Computed values

With DFT (PBE), we obtain for CaCd2As2 [P-3m1] (ε_biax = -1.5% in the (0001) plane, all other strains zero) a ⟨d_NN⟩ of 2.776 Å, a d_min(As–first shell) of 2.710 Å and a maximum first-shell bond length around arsenic of 3.044 Å. With HSE06@PBE, we obtain for InGa2P3 [R3] (under an applied pressure of 3 GPa) a calculated band gap E_g of 1.73 eV. Calculations on ScFeGe [P-62m] (uniaxial strain ∥ [0001]: +1.6%) with DFT (PBE) yield a cell volume per atom of 16.1 Å³/atom. Calculations on Al2SeS [R3m] with PET-OMat-S+D3(BJ) (machine-learned potential) yield a formation energy of -0.77 eV atom⁻¹. Calculations on YSc2N3 [Immm] (at 6 GPa) with r2SCAN meta-GGA (remark: without LO-TO splitting) yield a highest phonon wavenumber at q = 0 (without LO–TO splitting) of 575 cm^-1. With DFT (PBE), we obtain for lonsdaleite (C) [P63/mmc] (+1.6% biaxial strain in the (0001) plane) an a-axis lattice constant of 2.553 Å, a cell parameter along the c axis of 4.181 Å, a theoretical density of 3.380 g/cm3, a ⟨d_NN⟩ of 1.564 Å, a d_min(C–first shell) of 1.564 Å and a maximum first-shell bond length around carbon of 1.567 Å. As measured, unstrained C (P63/mmc) has a = 2.49, c = 4.144 Å (diffraction). As measured, unstrained C (phase not stated) has a density of 3.5 g/cm³ (293 K, higher of two allotrope values). Calculations on LiBiO3 [R-3c] (lattice fixed to that of LiNbO3) with HSE06@PBE yield a calculated min. direct gap of 2.346 eV. As measured, unstrained LiBiO3 (Pccn) has an optical gap of 1.8 eV (diffuse reflectance). Calculations on ZnMnSSe [R3m] with DFT (PBEsol) yield a magnetic moment of 0.00 μB per atom. With PBE0@PBE, we obtain for InGaP2 [Cm] (+1% biaxial strain in the (001) plane) a calculated band gap E_g of 2.34 eV. In experiments on unstrained InGaP2 (alloy, F-43m), the band gap is 1.9 eV (295 K). With DFT (PBE), we obtain for TiO2 [P6_222] an energy relative to the P3121 phase of -0.01 meV/atom. With rSCAN, we obtain for KLiTa2O6 [R3] an electron effective mass m* of 2.68 m_0. With DFT (PBEsol), we obtain for NbVO5 [Cm] ((001) biaxial strain, ε = +1.6%) an a-axis lattice constant of 12.50 Å, a b lattice parameter of 3.760 Å, a cell parameter along the c axis of 3.924 Å, a theoretical density of 4.032 g/cm3, a ⟨d_NN⟩ of 1.781 Å and a d_min(Nb–first shell) of 1.797 Å. Calculations on CoCuGa3 [P3m1] with DFT (PBE) yield a cell volume per atom of 14.6 Å³/atom. With DFT (PBEsol), we obtain for BeHgZn2Te4 [Pm] ((001) biaxial strain, ε = +1.5%) a cell volume per atom of 28.4 Å³/atom. Calculations on Nb3MoCrN5 [P3m1] (under an applied pressure of 3 GPa) with r2SCAN meta-GGA yield a calculated band gap E_g of 0.00 eV. With DFT (PBE), we obtain for SiGe [P2_1/m] (ε_biax = +2% in the (001) plane, all other strains zero) a directional harmonic mean hole mass ⟨1/m_h*⟩⁻¹ of 0.107 m_0, an energy relative to the unstrained structure of 9.827 meV/atom and a mean in-plane stress σ_∥ (positive = tensile) of 3.473 GPa. With DFT-LDA, we obtain for a free-standing 2D crystal of BiInSe3 an average in-plane Young's modulus of the sheet of 64.49 N/m. With vdW-DF-cx, we obtain for PbZnSSe [R3m] a cell volume per atom of 28.6 Å³/atom. With DFT (PBE), we obtain for a free-standing 2D crystal of MoW3S2Se6 (ε_biax = -1.5% in plane) a ⟨d_NN⟩ of 2.472 Å, a separation of the outermost nuclei along the surface normal of 3.444 Å, a d_min(Se–first shell) of 2.531 Å and a maximum first-shell bond length around selenium of 2.549 Å. With DFT (PBE), we obtain for In3Ga3WO12 [R3] ((0001) biaxial strain, ε = -1%) an energy relative to the unstrained structure of 1.359 meV/atom and a mean in-plane stress σ_∥ (positive = tensile) of -1.660 GPa. Calculations on Li4Nb3Mn3Te2O16 [Cm] (uniaxial strain ∥ [010]: -1.2%) with r2SCAN meta-GGA (remark: not the ground state) yield a maximum first-shell bond length around manganese of 2.242 Å and an average strain perpendicular to the loading direction of 0.313 %. Calculations on V4AgO10 [Cm] with PBE+U yield an a-axis lattice constant of 11.96 Å, a b lattice parameter of 3.692 Å, a cell parameter along the c axis of 9.046 Å and a ∠(a, c) of the conventional cell of 93.20 deg. With DFT (PBEsol), we obtain for Hf2Ti3VN6 [Cm] a cell volume per atom of 10.0 Å³/atom. Calculations on In2GaAlN4 [Cm] ((001) biaxial strain, ε = +2%) with DFT (PBE) yield an a-axis lattice constant of 12.62 Å, a b lattice parameter of 3.428 Å, a cell parameter along the c axis of 5.829 Å, a theoretical density of 5.749 g/cm3, a ⟨d_NN⟩ of 2.007 Å and a d_min(Al–first shell) of 1.888 Å. Calculations on MnCoGa2 [I4/mmm] (uniaxial strain ∥ [001]: -1.5%) with DFT (PBEsol) yield an a-axis lattice constant of 3.898 Å, a cell parameter along the c axis of 6.507 Å, a theoretical density of 8.509 g/cm3, a ⟨d_NN⟩ of 2.539 Å, a d_min(Co–first shell) of 2.539 Å and a maximum first-shell bond length around cobalt of 2.756 Å. Calculations on rock-salt PbTe [Fm-3m] (-1.2% uniaxial strain along [001]) with CHGNet 0.3.0 (machine-learned potential) yield an energy relative to the unstrained structure of 0.187 meV/atom and a stress along the uniaxial loading direction (positive for tension) of -0.134 GPa. Calculations on MnCoSi [Pnma] with DFT (PBEsol) yield a DOS near E_F (about ±0.4 eV) of 0.736 states/eV per atom, a spin polarisation in the vicinity of the Fermi level of -18.17 % and a largest local magnetic moment (spin contribution) of 2.718 Bohr magnetons. Experiment gives it an ordered moment of 3 μB (TiNiSi type, for Mn, approximate). With rVV10, we obtain for BN [P-6m2] (under an applied pressure of 4 GPa) a volume change of -7.649 %. With HSE06 hybrid DFT, we obtain for Ba2Al4AsP3 [P21] (-1% uniaxial strain along [100]) (remark: doubtful: it includes the strain energy of another functional's geometry) an energy relative to the unstrained structure of -0.273 meV/atom. With r2SCAN meta-GGA, we obtain for Ru2Rh [C2/c] (uniaxial strain ∥ [001]: -2.4%) a maximum first-shell bond length around ruthenium of 2.720 Å and an average strain perpendicular to the loading direction of 0.760 %. With MEAM (force field), we obtain for MnFe2Co [Pmmm] a compression modulus of 186 GPa. With DFT (PBE), we obtain for FeS [P63/mmc] (remark: doubtful) a largest local magnetic moment (spin contribution) of 0.192 Bohr magnetons. Experiment gives FeS (hexagonal) an ordered moment of 4 μB (for Fe, neutron diffraction).